First-principles data

[PBE] Ni3Co2Si10 in #12: V/N = 13 A^3/atom
[PBE] Fe2Co2Pd3Ni in P2/m: V/N = 13 A^3/atom
[PBE] alpha-Ta2C in #164, at 15 GPa: V/N = 13 A^3/atom [measured: Ta2C (P-3m1) at ambient pressure: volume = 13.77 Å³/atom (293 K, diffraction)]
[PBE] VN in Fm-3m: V/N = 9 A^3/atom [measured: volume = 8.77 Å³/atom (diffraction)]
[MACE-MPA-0 (machine-learned potential)] Hf2YKO6 in #38, at 15 GPa: V/N = 13 A^3/atom
[MACE-MPA-0 (machine-learned potential)] NiPdSi2 in #11: V/N = 13 A^3/atom
[PBE+U] CoCuAgF6 in #102: V/N = 13 A^3/atom
[PBEsol] AgScRb2Cl6 in #123: V/N = 27 A^3/atom
[PBEsol] CdPbS2 in #123: V/N = 23 A^3/atom
[PBEsol] CoCuAl in Imma: V/N = 12 A^3/atom
[MACE-MPA-0 (machine-learned potential)] Hf2GeO6 in #71: V/N = 10 A^3/atom
[rev-vdW-DF2] PbSi2C2Sn in #156, biaxially strained by +1.5% in the (0001) plane: V/N = 17 A^3/atom
[PBEsol] Cd2Ta2O7 in Fd-3m: V/N = 13 A^3/atom [measured: volume = 12.71 Å³/atom (diffraction)]
[LDA] Sn2CuCo in #187, -3% [11-20] uniaxial strain: V/N = 17 A^3/atom
[PBE] GaAl2N3 in P3m1: V/N = 11 A^3/atom
[PET-OMAD-S (machine-learned potential)] Ag5SbS4 in #36, biaxially strained by +1% in the (010) plane: V/N = 20 A^3/atom [measured: unstrained Ag5SbS4 (Cmc21): volume = 20.87 Å³/atom (diffraction)]